Simulation summary

* zincblende BeSe, at 10 GPa: r2SCAN meta-GGA (remark: without LO-TO splitting) highest phonon wavenumber at q = 0 (without LO–TO splitting) 567 1/cm; vs experimental value: BeSe (F-43m): highest zone-centre phonon = 501 cm⁻¹ (film, Raman scattering)
* cubic TiC: DFT (PBE) (remark: without LO-TO splitting) highest phonon wavenumber at q = 0 (without LO–TO splitting) 517 1/cm
* B20 CoSi, at 1.5 GPa: DFT (PBEsol) (remark: without LO-TO splitting) highest phonon wavenumber at q = 0 (without LO–TO splitting) 445 1/cm; vs experimental value: CoSi (B20 cubic, P213) at ambient pressure: highest zone-centre phonon = 423.4 cm⁻¹ (single crystal, 40 K, inelastic neutron scattering)
* AgAl (R-3m): DFT (PBEsol) (remark: without LO-TO splitting) highest phonon wavenumber at q = 0 (without LO–TO splitting) 329 1/cm
* Be1 Li1 Sb1 (P4/nmm): DFT (PBEsol) (remark: without LO-TO splitting) highest phonon wavenumber at q = 0 (without LO–TO splitting) 490 1/cm
* GaAlSb2 (P-4m2): PET-OMAD-S (machine-learned potential) (remark: without LO-TO splitting) highest phonon wavenumber at q = 0 (without LO–TO splitting) 334 1/cm
* Heusler ScNi2Ga: DFT (PBEsol) (remark: without LO-TO splitting) highest phonon wavenumber at q = 0 (without LO–TO splitting) 278 1/cm
* CdHgSSe (P3m1): WC (remark: without LO-TO splitting) highest phonon wavenumber at q = 0 (without LO–TO splitting) 265 1/cm